Calculated properties

We ran DFT (PBEsol) on cubic BP (remark: without LO-TO splitting) and found that its highest zone-center phonon frequency is 811 cm-1. Experimentally, it has a highest zone-centre phonon of 794 cm⁻¹ (zinc blende, 300 K, Raman scattering). We ran SevenNet-l3i5 (machine-learned potential) on NbTiO₄ (#119) and found that its volume is 12.7 Å³/atom. We ran PBEsol+U+D3 on GaInCu₂O₄ (#164) and found that its calculated band gap is 0.42 eV. We ran DFT (PBEsol) on anatase-type ZrO₂ (under biaxial strain of -3% in the (110) plane) and found that its mean electron effective mass is 0.58 m_e. When V₄BiLiO₁₂ (#2) (pressurized to 2.5 GPa) is calculated with CHGNet 0.3.0+D3(BJ) (machine-learned potential), the volume is 11.4 Å³/atom. We ran r2SCAN meta-GGA on Pt₃FeB₄ (#8) (remark: doubtful: it includes the strain energy of another functional's geometry) and found that its formation energy is 0.06 eV/atom. When SbTiO3 (R3m) is calculated with MACE-MPA-0 (machine-learned potential) (remark: without LO-TO splitting), the highest zone-center phonon frequency is 439 cm-1. When GaInSc₂O₆ (#164) is calculated with DFT (PBE), the formation energy is -2.46 eV/atom. When a 2D sheet of PbSe is calculated with HSE03, the electron affinity is 3.04 eV. When Sn3ZnO4 (R3m) (at 0.5 GPa) is calculated with rev-vdW-DF2, the change in volume is -0.942 %. When S (P3121) is calculated with HSE06 hybrid DFT, the calculated band gap is 2.95 eV. Experiment gives S (Fddd) a band gap of 2.6 eV (300 K). We ran PBE+D3(BJ)-ATM+SOC on a 2D sheet of GeSSe (remark: doubtful) and found that its work function is 5.83 eV. We ran DFT (PBEsol) on NbCd (Pmma) (+1% biaxial strain in the (001) plane, other dimensions held) and found that its calculated band gap is 0.00 eV. We ran r2SCAN meta-GGA on a sheet of WS2 and found that its ionization energy is 5.93 eV. We ran DFT (PBEsol) on GaP (#166) (under biaxial strain of -0.75% in the (0001) plane) (remark: without LO-TO splitting) and found that its highest zone-center phonon frequency is 462 cm-1. When unstrained GaP (zinc blende, F-43m) is measured, the highest zone-centre phonon is 367.3 cm⁻¹ (300 K, Raman scattering). We ran r2SCAN+D4 on alpha-LiH₂N (#82) (under biaxial strain of -4.5% in the (110) plane) and found that its volume is 7.2 Å³/atom. Measurements on unstrained LiH2N (I-4) find a volume of 8.13 Å³/atom (diffraction).